First-principles data

Crystal; Symmetry; Method; Remark; Result; expt.
Tl-2212 (Tl2212); -; RPBE; -; ΔE_f -1.4 eV per atom; -
B1 lead(II) sulfide; -; LDA; -; "C33 162 GPa; C44 18.3 GPa; C66 18.3 GPa"; C44 23 GPa (300 K)
Fe3P; I-4; r2SCAN0; -; ΔE_f -0.3 eV per atom; formation enthalpy -39 kcal/mol (298 K)
cubic iron orthogermanate (Fe₂GeO₄); Fd3̄m, cubic; HSE06+D3; D3 may have made this false; calculated smallest direct gap 2.20 eV; optical gap 2.3 eV (spinel, single crystal, approximate, optical absorption edge)
monoclinic Na₆Si₃OS₈; P2₁/c, monoclinic; B3LYP; -; calculated energy gap 4.7 eV; Na6Si3OS8 (monoclinic): band gap 3.57 eV
C15 ZrCo₂; Fd3̄m, cubic; HSE06; in its own antiferromagnetic order; magnetic moment 0.0 μB/atom; -
rock-salt barium monoxide; -; rVV10; -; bulk modulus B 74 GPa; bulk modulus 70.7 GPa (298 K, adiabatic)
tetragonal CsPb₂Br₅; -; r2SCANh; -; calculated smallest direct gap 4.28 eV; -
trigonal CaZn₂N₂; P3̄m1, trigonal; HSE06; -; calculated smallest direct gap 1.87 eV; band gap 1.8 eV (trigonal P-3m1, powder, 300 K, diffuse reflectance)
hcp titanium; -; r2SCAN, Reuss's bound at 300 K; -; bulk modulus B 114 GPa; bulk modulus 108.4 GPa (α)
rutile (titania); -; LAK; -; "lattice constant a 4.626 Å; c lattice constant 2.976 Å"; a = 4.58 Å (rutile)
monoclinic NaV₂O₄; C2/c, monoclinic; revPBE+D3; -; "longitudinal acoustic velocity (v_L) 5.93 km/s; transverse elastic wave velocity 3.28 km/s; Debye characteristic temperature 431 K"; -
fcc cesium; -; r2SCAN0; -; lattice constant a 7.945 Å; -
anglesite (lead(II) sulfate); Pnma, orthorhombic; r2SCAN; -; V/N 13 Å^3/atom; -
cubic zirconium dioxide; Fm3̄m, cubic; PBE0; -; ΔE_f -3.6 eV per atom; ZrO2 (monoclinic, P21/c): formation enthalpy -1100.6 kJ/mol (298 K)
hexagonal close-packed thulium; -; LAK; -; "C33 110 GPa; C44 32.8 GPa; C66 30.6 GPa"; C33 81.5 GPa (ultrasonic velocities at room temperature), C44 28.2 GPa (ultrasonic velocities at room temperature)
spinel MnCr2S4; Fd-3m; optB86b-vdW; -; lattice constant a 9.978 Å; a = 10.129 Å (spinel)
CaSnO3; Pnma; vdW-DF-cx; -; bulk modulus B 154 GPa; bulk modulus 167.2 GPa (powder, ultrasonic interferometry)
gillespite (BaFeSi₄O₁₀); -; PBE+U; -; "C33 89.4 GPa; C44 16.1 GPa; C66 41.8 GPa"; -
AlTi4N3; P63/mmc; B3LYP; -; "C33 372 GPa; C44 157 GPa; C66 150 GPa"; -
NbAu2; P6/mmm; optB86b-vdW; -; "lattice constant a 4.655 Å; c lattice constant 2.745 Å"; a = 4.63, c = 2.73 Å (diffraction)
cubic magnesia (MgO); Fm3̄m, cubic; BLYP; -; "polycrystalline shear modulus G 113 GPa; isotropic modulus of elasticity E 269 GPa; ν (polycrystalline) 0.192; C11 251 GPa; C12 93.3 GPa; C13 93.3 GPa"; shear modulus 130.8 GPa (periclase, 298 K), Young's modulus 310 GPa (at room temperature, on a single crystal), Poisson's ratio 0.18 (295 K, Voigt-Reuss-Hill average of measured elastic constants), C11 297.1 GPa (rock salt, single crystal, 293 K), C12 95.36 GPa (single crystal, 298 K)
rhombohedral lithium tetrafluoroberyllate (Li₂BeF₄); R3̄, rhombohedral; r2SCAN+rVV10; -; calculated energy gap 8.5 eV; -
cubic neodymium hexaboride (NdB₆); Pm3̄m, cubic; B3LYP; -; V/N 10 Å^3/atom; volume 10.05 Å³/atom (diffraction)